Simulation summary

When FePtPdNi (space group Pmmm) (+2.4% biaxial strain in the (100) plane, other dimensions held) is calculated with EAM (force field), the strain energy is 18.25 meV per atom and the mean in-plane stress (negative in compression) is 8.957 GPa.
We ran EAM (force field) on hcp nickel (remark: without LO-TO splitting) and found that its maximum zone-center phonon frequency (no LO-TO splitting) is 289 cm⁻¹.
When unstrained Bi2O2Se (I4/mmm) is measured, the volume is 18.49 Å³/atom (diffraction). We ran RPBE on bismuth oxyselenide (space group I4/mmm) (-0.8% biaxial strain in the (110) plane) and found that its volume is 20.1 Å³ per atom.
We ran PBE on GeSiO4 (space group Pmn2_1) (+1.6% biaxial strain in the (001) plane) and found that its conduction-band effective mass is 0.34 m0.
When PbCdSeTe (space group P3m1) is calculated with PET-OMat-S (machine-learned potential), the isotropic shear modulus μ (Hill approximation) is 3.23 GPa, the aggregate Young's modulus Y (VRH) is 9.36 GPa, the second-order elastic constant C11 is 39.22 GPa, the second-order elastic constant C12 is 26.92 GPa, the second-order elastic constant C13 is 29.13 GPa and the second-order elastic constant C33 is 37.05 GPa.
When PtNiGeSi (space group P4mm) is calculated with SevenNet-0 (machine-learned potential), the ΔHf is -0.38 eV per atom.
We ran PBEsol on γ-tritin tetranitride and found that its volume is 13.2 Å³ per atom.
We ran PBEsol on Mg3PAs (space group Cmme) (+1.2% uniaxial strain along [001]) and found that its volume is 22.5 Å³ per atom.